Computed values

crystal; symmetry; system; method; remark; result; measured
W3Ge2Si4; -; (100) film, about 12 Å thick ({112} on the underlying tetragonal axes), with Ta for the outermost Si; PBE; -; DOS near EF (about ±0.2 eV) 0.376 states/eV per atom; -
rocksalt NaCl; -; neutral Cuᵢ center, simulation box of 32 atoms; PBEsol; -; "computed largest energy gap near the Fermi level 2.835 eV; computed HOMO-LUMO energy gap ΔEHL 0.000 eV"; undoped NaCl (Fm-3m): band gap 8.5 eV
zinc-blende SnC; F-43m; (110) surface, 5.4 Å film, hydrogen-capped; PBE; -; surface energy γ relative to the bulk crystal and gas-phase H₂ -0.241 J/m^2; -
ordered Cd₀.₅Hg₀.₅S₀.₅Se₀.₅; P3m1; -; LDA; without LO-TO splitting; highest-frequency Γ mode without LO–TO splitting 264 1/cm; -